r2SCAN meta-GGA gives Pb4SSeTe2 (space group No. 160) a calculated maximum gap around the Fermi energy of 0.652 eV and a calculated energy gap between occupied and unoccupied states of 0.652 eV.
r2SCAN meta-GGA predicts that a neutral N interstitial (N_i) in ZrTi3N4 (space group No. 65) (32-atom supercell, elemental reference states) (remark: doubtful: it includes the strain energy of another functional's geometry) has a defect formation energy of 3.0 eV.
optB86b-vdW gives niobium disulfide (NbS2) (space group No. 194) (remark: doubtful) a DOS near E_F (about ±0.4 eV) of 0.682 states/eV per atom.
r2SCAN meta-GGA gives Te at the Cl position (Te_Cl) in a sheet of YLuCl6 (1 in every 24 substituted) a net spin magnetic moment per cell of 1 μ_B and a largest atomic spin magnetic moment of 0.522 μ_B.
DFT (PBEsol) predicts that Ti2Cu12AlNi (space group No. 42) has a volume per atom of 12 Å^3/atom.
r2SCAN meta-GGA gives the AlGaN2(1 0 0) surface (space group No. 115) (4.7 Å slab) a γ_surf of 2.4 J m-2.
r2SCAN meta-GGA gives Mn at the Ir position (Mn_Ir) (next to 4 Co and 8 Ir) in CoIr (space group No. 129) (with 25% manganese) a DOS near E_F (about ±0.4 eV) of 0.914 states/eV per atom, an electron spin polarization in an energy window around E_F of -43.20 %, a net spin magnetic moment per cell of 11.55 μ_B and a largest atomic spin magnetic moment of 3.598 μ_B.
MACE-MPA-0+D3(BJ) (machine-learned potential) predicts that a neutral O vacancy in GaAlO3 (space group R-3) (40-atom cell, from the pure elements) has a defect formation energy of 6.1 eV.
PET-MAD-S 1.6 (machine-learned potential) gives Cd3SSe2 (space group No. 71) a volume per atom of 22 Å^3/atom.
DFT (PBE) gives the (010) surface of BaSbCl (space group Cc) (5.3 Å film) (remark: doubtful: the cells may differ in a second way, such as a distortion that only some of them made, so their differences needn't come from the stated change) a calculated electronic band gap of 0.0 eV.
DFT (PBEsol) gives the Zr2CN(11-20) surface (space group No. 166) (4.9 Å slab) a DOS near E_F (about ±0.2 eV) of 0.443 states/eV per atom.
DFT (PBEsol) gives the (0 0 1) face of lead hafnate (PbHfO3) (space group No. 62) (11.6 Å slab) a mean nearest-neighbour (NN) spacing of 2.104 Å, an extent of the slab's atomic coordinates along the surface normal of 10.57 Å and a closest atom–atom distance of 1.938 Å.
DFT (PBEsol) gives CdMg4ZnO6 (space group No. 1) a mean interatomic distance between magnesium and its 4 nearest neighbouring atoms of 1.978 Å.
AM05 predicts that ilmenite-type zinc metastannate (space group No. 148) has a calculated electronic band gap of 1.3 eV. In the lab, it shows an optical gap of 3.7 eV (at an unstated temperature, by optical absorption).
DFT (PBEsol) gives Ga2Al2GeO8 (space group C2/m) a cell parameter a of 11.93 Å, a lattice constant b of 2.955 Å, a c-axis lattice parameter of 9.296 Å, a ρ of 4.873 g/cm³, a mean nearest-neighbour (NN) spacing of 1.847 Å and a cell angle beta (conventional cell) of 124.9 degrees.
DFT (PBE) predicts that the (110) surface of rock-salt SnTe (space group Fm-3m) (9.1 Å film) has a calculated minimum direct band gap of 0.581 eV. Experimentally, bulk SnTe (Fm-3m) has a band gap of 0.18 eV.
rigid-ion Morse (force field) gives the (0 0 1) face of bridgmanite (magnesium metasilicate) (space group No. 62) (7.1 Å slab) a γ_surf of 1.9 J m-2.
DFT (PBE) predicts that Pd2AgSn2 (space group No. 156) has a calculated electronic band gap of 0.0 eV.
DFT-LDA predicts that an atomically thin sheet of cadmium chloride (CdCl2) (space group No. 166) (3-layer-thick film) has an energy of cleavage of 0.1 J m-2.
r2SCAN+D4 gives lithium hydrosulfide (LiHS) (space group No. 26) a calculated maximum gap around the Fermi energy of 4.013 eV and a calculated energy gap between occupied and unoccupied states of 4.013 eV.
DFT (PBEsol) predicts that Pt3Te4S2 (space group No. 146) has a ρ of 9.752 g/cm³, a mean nearest-neighbour (NN) spacing of 2.556 Å, a cell parameter a of 6.739 Å, a c-axis lattice parameter of 15.06 Å and a mean interatomic distance between tellurium and its 3 nearest neighbouring atoms of 2.655 Å.
r2SCAN meta-GGA gives a neutral Nb-on-Ta antisite in HfTa2NbC4 (space group C2/m) (32-atom cell) a mean radial displacement of the defect's first coordination shell (positive outward) of 0.019 Å and a maximum change in position of a host atom of 0.021 Å.
DFT (PBE) predicts that Al12SbP3As8 (space group No. 8) has a hole effective mass (harmonic mean over directions) of 0.264 m_e and an excess enthalpy over a mechanical mixture of Imm2 Al3PAs2 and Imm2 Al3SbAs2 of 6.517 meV/atom.
revPBE predicts that C40 niobium disilicide (space group No. 180) has a DOS near E_F (about ±0.2 eV) of 0.390 states/eV per atom.